DFT results

Cu4 Mg3 Pd1 Zn1 in Fmm2, No. 42 by r2SCAN+SOC => average DOS within approximately ±0.2 eV of the Fermi level 0.302 states/eV per atom
Bi1 La2 O4 Sb1 Te2 in Amm2, No. 38 by SevenNet-l3i5 (machine-learned potential) => V/N 21.3 Å3/atom
Cd2 Pb1 Se4 Zn1 in Cm, No. 8 by B3LYP => calculated energy gap 1.25 eV
K1 Rb1 S5 in Cm, No. 8, on the lattice of RbKSe5 by N12 => calculated energy gap 1.26 eV
Nb1 Ru3 Sn2 V1 in R3m, No. 160 by DFT (PBEsol) => V/N 16.5 Å3/atom
TlMnF3 in Pm-3m, +1% uniaxial strain along [001] by LDA+U => net magnetic moment μ 0.00 μB per atom
C1 Cl3 F3 Si1 in C2/m, No. 12 by HSE06+D3 => frequency of the lowest Γ-point optical mode (negative values denote imaginary frequencies) 18.48 cm^-1
As8 Au4 Ba1 Sr5 Zn4 in C2/m, No. 12 by SevenNet-0 (machine-learned potential) => V/N 25.1 Å3/atom
Ga2 In1 Se2 Te1 in P3m1, No. 156, -1% biaxial strain in the (0001) plane by mBEEF => calculated direct gap E$_{g}$,dir 0.879 eV
Mo1 S6 W2 in P$\bar{6}$m2, No. 187 by PET-MAD-S 1.6 (machine-learned potential) (remark: doubtful: it includes the strain energy of another functional's geometry) => heat of formation -0.96 eV per atom
C28H16N2 in C2/c, at 1.5 GPa by HSE06+D3(BJ) => V/N 9.1 Å3/atom; vs experiment: C28H16N2 (C2/c) at ambient pressure: volume 10.38 Å³/atom (190 K, diffraction)
At2 Cl1 La1 in R3m, No. 160 by r2SCAN+D3(BJ) => calculated energy gap 2.34 eV